Simulation summary

We ran hybrid DFT (HSE06) on Cd2Hg3Te5 (I-4m2) and found that its calculated min. direct gap is 0.465 eV. When Hf2TiSSe5 (P3m1, #156) (+0.5% biaxial strain in the (0001) plane) is calculated with HSE06+D3, the calculated min. direct gap is 0.858 eV, the strain energy is 0.584 meV atom⁻¹ and the average in-plane stress (σxx + σyy)/2 (tensile > 0) is 0.796 GPa. We ran hybrid DFT (HSE06) on SrCaY4O8 (Amm2, #38) (-1.2% biaxial strain in the (001) plane) and found that its calculated min. direct gap is 4.655 eV. When Na2ThSb2 (P-3m1, #164) (+1.5% shear strain between [1-100] and [11-20]) is calculated with hybrid DFT (HSE06) (remark: doubtful: the k-points may have missed a band edge, or a crossing of bands), the calculated min. direct gap is 1.603 eV. Experimentally, unstrained Zn2GeO4 (R-3) has a band gap of 4.9 eV (300 K). We ran DFT (r2SCAN) on zinc germanate (R-3, #148) (-3% uniaxial strain along [0001]) and found that its calculated min. direct gap is 2.732 eV. When Ba4SiI4 (C2/m, #12) is calculated with LMBJ, the calculated min. direct gap is 0.914 eV. We ran DFT (PBEsol) on In4AsSb3 (I-42m) (on the lattice of Ga4AsSb3) and found that its calculated min. direct gap is 0.501 eV. We ran rSCAN on La4TiZrO10 (Amm2, #38) and found that its calculated min. direct gap is 3.617 eV. When In3Al3As4P2 (Cm, #8) (at 0.5 GPa) is calculated with hybrid DFT (HSE06), the calculated min. direct gap is 1.714 eV. When unstrained CaF2 (Fm-3m) is measured, the smallest direct gap is 12.1 eV (far-UV reflectance). We ran WC on calcium fluoride (Fm-3m, #225) (-0.5% uniaxial strain along [111]) and found that its calculated min. direct gap is 7.444 eV. When HfZrTiSiO8 (I-4, #82) is calculated with hybrid DFT (HSE06), the calculated min. direct gap is 5.102 eV. We ran hybrid DFT (HSE06) on KIrS2 (R-3m, #166) and found that its calculated min. direct gap is 2.496 eV, its GH is 45.03 GPa, its Hill-averaged Young's modulus is 113.3 GPa, its C11 is 192.9 GPa, its C12 is 53.73 GPa and its C13 is 42.00 GPa.